Task: estimate the MACE-MPA-0 (machine-learned potential) result for Ag2HgSiTe4 (I-42m).
Answer: energy of formation -0.14 eV per atom

Task: estimate the PBEsol result for the ordered Mg0.5Zn0.5O (10-10) surface (R-3m) (film 3.5 angstroms in thickness).
Answer: computed smallest direct gap 1.467 eV
Measurements on Mg0.5Zn0.5O (alloy, P63mc) find a band gap of 4.5 eV (film).